We ran vdW-DF3-opt1 on HfZrSe2Te2 (P-3m1) and found that its E_form is -1.15 eV per atom.
We ran HSE on BaZnGa2Al (I-4m2) (-2% uniaxial strain along [001]) and found that its lowest zone-center optical phonon frequency (negative if imaginary) is 75.22 cm⁻¹.
We ran PBEsol+DMFT on Ta5V (Cmmm) (+1.5% biaxial strain in the (010) plane) and found that its computed band gap is 0.00 eV.
When MgInNO (Pmc21) is calculated with r2SCANh, the computed smallest direct gap is 1.690 eV.
When Cs2Li2Cd2Te3Se (C2) is calculated with DD-RSH-CAM, the computed band gap is 2.94 eV.
We ran MS-PBEl on Ca2LaS3 (P-3m1) and found that its density of states N(E) averaged over approximately EF ± 0.2 eV is 0.281 states/eV per atom.
We ran GGA-PBEsol on In4Sb3As (Pm-3m) and found that its volume per atom is 26.3 Å^3/atom.
When Y2ZrAg3 (P-3m1) is calculated with HSE, the density of states N(E) averaged over approximately EF ± 0.2 eV is 0.834 states/eV per atom.
We ran r²SCAN on BaCaNi2Ru2Ge4 (C222) and found that its volume per atom is 18.8 Å^3/atom.
We ran HSE on SnZrCl6 (R-3) (-0.8% uniaxial strain along [0001]) and found that its computed band gap is 3.23 eV.
Experiment gives AlPO4 (P3121) a volume of 12.89 Å³/atom (diffraction). When AlPO4 (P2/c) is calculated with GGA-PBEsol, the volume per atom is 8.0 Å^3/atom.
We ran r²SCAN on PbCdSe2 (Pmc21) and found that its crystallographic density Dx is 5.994 g/cm3, its mean nearest-neighbour distance is 2.703 Å, its unit-cell parameter a is 4.340 Å, its unit-cell edge length b is 9.216 Å, its length of lattice vector c is 6.615 Å and its average distance from the Pb site to its 4 nearest neighbors is 3.004 Å.
We ran WC on Ga2AlN2P (Imm2) (remark: without LO-TO splitting) and found that its top zone-centre optical mode is 655 cm⁻¹.
When Li2YO6I (R-3) is calculated with GGA-PBEsol, the E_form is -1.86 eV per atom.
When SrAl2TiO6 (R-3) is calculated with r²SCAN, the computed smallest direct gap is 3.858 eV.
We ran r²SCAN on Cd3HgS2Te2 (R3m) (remark: doubtful) and found that its lattice thermal conductivity (κxx + κyy + κzz)/3 at 300 K is 1.181 W/(m K), its lattice thermal conductivity in the c direction at 300 K is 0.600 W/(m K) and its directionally averaged lattice thermal conductivity at 300 K without isotope scattering is 1.191 W/(m K).
We ran r²SCAN on MgTaAu2 (I4/mmm) and found that its ρλ figure of merit for basal-plane transport is 12.25 10⁻¹⁶ Ω m² and its ρ0λ along c is 12.25 10⁻¹⁶ Ω m².
We ran GGA-PBEsol on CuGa2AsS2 (I-4m2) (+1% uniaxial strain along [100]) and found that its lowest zone-center optical phonon frequency (negative if imaginary) is 68.86 cm⁻¹.
When Pb2WO5 (C2/c) is calculated with SOGGA (remark: doubtful: it includes the strain energy of another functional's geometry), the E_form is -1.70 eV per atom.
Experimentally, CdSnP2 (chalcopyrite, I-42d) has a band gap of 1.16 eV (300 K, direct, undoped). We ran B1WC on CdSnP2 (I-42d) (on the lattice of CdGeP2) and found that its computed smallest direct gap is 1.708 eV.
When BaAl2S4 (I422) is calculated with optB88-vdW, the compression modulus is 37 GPa.
We ran r²SCAN on Mn3Co4Sn (I4/mmm) and found that its lowest zone-center optical phonon frequency (negative if imaginary) is 159.6 cm⁻¹.
We ran GGA-PBEsol on TaAuAl (P-62m) and found that its E_form is -0.12 eV per atom.
When W2CuPd3 (Pmm2) is calculated with GGA-PBEsol, the volume per atom is 14.2 Å^3/atom.
We ran LDA on AuMg3Zn2 (Amm2) and found that its volume per atom is 16.2 Å^3/atom.
We ran r²SCAN on LaSeO3F (P-1) and found that its lowest zone-center optical phonon frequency (negative if imaginary) is 35.67 cm⁻¹, its average ε∞ is 2.782 and its static refractive index n(0) averaged over directions is 1.668.
When YScIn2N4 (R-3m) is calculated with GGA-PBEsol, the compression modulus is 183 GPa.
We ran PET-OMat-S+D3(BJ) (machine-learned potential) on In3AlN4 (P-43m) and found that its volume per atom is 14.2 Å^3/atom.
When SrPbHf2O6 (Imm2) (+1% uniaxial strain along [001]) is calculated with r2SCANh, the computed band gap is 4.66 eV.
We ran M06-SX on rock-salt LaP and found that its computed band gap is 0.16 eV.
Experiment gives unstrained ZnO (P63mc) a volume of 11.80 Å³/atom (diffraction). We ran r2SCAN50 on B1 ZnO (-0.5% uniaxial strain along [001]) and found that its volume per atom is 9.4 Å^3/atom.
When ScAgCuIn (F-43m) is calculated with GGA-PBEsol (remark: without LO-TO splitting), the top zone-centre optical mode is 215 cm⁻¹.